Q: What does r²SCAN+D3 give for Pb4FeSb6S14 (#14)?
A: The isotropic modulus of rigidity is 17.6 GPa, the Young's modulus of a randomly oriented polycrystal is 45.3 GPa, the polycrystalline Poisson's ratio ν is 0.290, the elastic constant C11 is 54.1 GPa, the elastic constant C12 is 21.6 GPa and the elastic constant C13 is 31.3 GPa.

Task: estimate the DFT (r2SCAN) result for CsLaP4O12 (#4).
Answer: volume 16.5 Å3/atom
When it is measured, the volume is 16.23 Å³/atom (293 K, diffraction).

Task: estimate the B3LYP result for CrCl2 (Pnnm) (remark: in its own antiferromagnetic order).
Answer: net magnetization 0.00 μB per atom

Task: estimate the DFT (LDA) result for Sr2SnS3F2 (#62).
Answer: volume 19.5 Å3/atom
Measurements on Sr2SnS3F2 (Pnma) find a volume of 20.79 Å³/atom (diffraction).

Q: What does OFR2 give for orthorhombic BeSiN2 (Pna21)?
A: The volume is 8.4 Å3/atom.
Experiment gives BeSiN2 (Pna21) a volume of 8.36 Å³/atom (diffraction).

Task: estimate the revPBE+D3 result for KCu4AsS4 (P21).
Answer: volume 18.2 Å3/atom
Experimentally, it has a volume of 19.65 Å³/atom (293 K, diffraction).

Task: estimate the r²SCAN+D4 result for Ca4LaO(BO3)3 (Cm).
Answer: ΔH_f -3.24 eV per atom

Task: estimate the r²SCAN+D3 result for caesium hexafluorohafnate (#164) (remark: without LO-TO splitting).
Answer: highest Γ-point phonon frequency 584 1/cm